Simulation summary

We ran hybrid DFT (HSE06) on a sheet of InSb3Te6 (on the lattice of BiSb3Te6) (remark: doubtful) and found that its ionization energy is 5.4 eV.

We ran DFT (r2SCAN) on anatase-type SnO2 (I41/amd) and found that its lowest optical phonon at the zone centre (negative if imaginary) is 153.5 cm⁻¹, its mean electronic relative permittivity is 3.773 and its long-wavelength refractive index (mean over directions) is 1.942. Measurements on SnO2 (P42/mnm) find a refractive index of 1.997 (at 589 nm). Measurements on SnO2 (rutile, P42/mnm) find an electronic permittivity of 3.92 (low temperature).

When SnSSe (P-3m1) (+1.5% biaxial strain in the (0001) plane, other dimensions held) is calculated with DFT (LDA), the hole mass (harmonic mean over directions) is 0.635 m_e.

We ran PBE+D3 on MgZn4CdSe6 (C2) (remark: doubtful: it includes the strain energy of another functional's geometry) and found that its energy of formation is -0.8 eV/atom.

We ran DFT-PBE on TiPtS4 (P2/m) (remark: doubtful: the gap is so narrow that the bands may be inverted) and found that its mean electron mass is 0.38 m_e.

We ran DFT (LDA) on Cu2ZrP2 (P-3m1) (-1.2% uniaxial strain along [0001]) and found that its volume is 15 Å³/atom.

When hcp iridium is calculated with SevenNet-0 (machine-learned potential) (remark: without LO-TO splitting), the top optical phonon is 103 cm-1.

We ran PET-OMAD-S (machine-learned potential) on Pb3HgSnS5 (I4mm) (remark: without LO-TO splitting) and found that its top optical phonon is 260 cm-1.

We ran r2SCAN+D3(BJ) on moschelite (HgI) (I4/mmm) and found that its density is 7.595 g/cm³, its mean distance to the nearest neighbour is 2.697 Å, its lattice constant a is 4.933 Å, its lattice constant c is 11.77 Å and its mean distance from the I site to its first shell of neighbours is 2.768 Å. Experiment gives HgI (I4/mmm) a density of 7.7 g/cm³ (tetragonal, 298 K) and a = 4.897, c = 11.649 Å (150 K, diffraction).

We ran DFT-PBE on Pt2Ni2GeSi (Cm) (on the lattice of Pt2Pd2GeSi) and found that its density of states within about 0.4 eV of the Fermi level is 0.463 states/eV per atom.

When Ni2GeSi (Pmc21) (-3% biaxial strain in the (001) plane) is calculated with PET-MAD-S 1.6 (machine-learned potential), the volume is 12 Å³/atom.

When zinc-blende CdTe (F-43m) (+1% uniaxial strain along [111], other dimensions held) is calculated with DFT-PBE, the energy relative to the unstrained cell is 0.689 meV/atom and the uniaxial stress, positive in tension is 0.596 GPa.